First-principles data

When neutral antisite Mo on the Ta sublattice in cubic RhMoNbTa (#216) (32-atom host supercell) is calculated with rev-vdW-DF2, the density of states within about 0.4 eV of the Fermi level is 0.888 states/eV per atom.

When tetragonal BiSn$_3$Mg$_4$Sr$_2$ (#115) is calculated with r²SCAN, the density of states within about 0.4 eV of the Fermi level is 0.142 states/eV per atom.

We ran PBEsol on orthorhombic CoMoSi (#62) and found that its density of states within about 0.4 eV of the Fermi level is 0.824 states/eV per atom.

When monoclinic ordered Zr$_{0.5}$Ti$_{0.5}$Se$_2$ (#10) is calculated with HSEsol, the density of states within about 0.4 eV of the Fermi level is 0.061 states/eV per atom.

We ran WC on a Zr substitutional on Hf in cubic Pd$_3$Hf (#221) (1 out of 8) (remark: doubtful: the average over energy may be far from the value at the Fermi level itself, and can even change the other way) and found that its density of states within about 0.4 eV of the Fermi level is 0.628 states/eV per atom.

We ran HISS on monoclinic RuMo$_2$TaGe$_8$ (#6) and found that its density of states within about 0.4 eV of the Fermi level is 0.170 states/eV per atom.

We ran HSE06 on Ga substituting for Al in LuAuAl (P31m) (1 in 9) and found that its density of states within about 0.4 eV of the Fermi level is 0.393 states/eV per atom.

We ran PBEsol on a Ba substitutional on La in Th3P4-type La$_3$Se$_4$ (1 out of 12) and found that its density of states within about 0.4 eV of the Fermi level is 0.641 states/eV per atom.

When PtCo (P4/mmm) is measured, the ordered moment is 1.7 μB (for Co, on a powder). We ran optPBE-vdW on fct PtCo and found that its density of states within about 0.4 eV of the Fermi level is 1.236 states/eV per atom, its spin polarisation near the Fermi level is -59.52 % and its largest spin moment on one atom is 1.885 μB.

We ran r2SCAN+rVV10 on a neutral Ca vacancy (13-fold site) in monoclinic Mg$_4$Ca$_3$Ge$_4$ (#12) (33-atom host supercell) and found that its density of states within about 0.4 eV of the Fermi level is 0.184 states/eV per atom.

When a Hf substitutional on Y (next to 12 Si) in hexagonal PtY$_2$Si$_3$ (#191) (1 out of 8) is calculated with HSE06, the density of states within about 0.4 eV of the Fermi level is 0.252 states/eV per atom.

When a Pd substitutional on Cu in rhombohedral AlCu$_2$IrSc$_4$ (#166) (1 out of 8) is calculated with PBEsol, the density of states within about 0.4 eV of the Fermi level is 0.620 states/eV per atom.

We ran HSE06 on Ti3Nb3GeSi2 (P-62m) and found that its density of states within about 0.4 eV of the Fermi level is 0.525 states/eV per atom, its shear modulus (Hill average) is 97.38 GPa, its Young's modulus (Hill average) is 248.0 GPa, its elastic constant C11 is 309.7 GPa, its elastic constant C12 is 112.0 GPa and its elastic constant C13 is 133.0 GPa.

We ran r²SCAN on VMn2Zn (P4/mmm) (remark: doubtful) and found that its density of states within about 0.4 eV of the Fermi level is 0.453 states/eV per atom, its spin polarisation near the Fermi level is -1.19 % and its largest spin moment on one atom is 3.491 μB.

We ran rev-vdW-DF2 on a Ge substitutional on Ga (site 4 of 4) in rhombohedral AlGa$_4$AsSb$_4$ (#160) (x_Ge = 25%) and found that its density of states within about 0.4 eV of the Fermi level is 0.221 states/eV per atom.

We ran HSE06 on rhombohedral Pd$_4$W (#166) and found that its density of states within about 0.4 eV of the Fermi level is 0.790 states/eV per atom.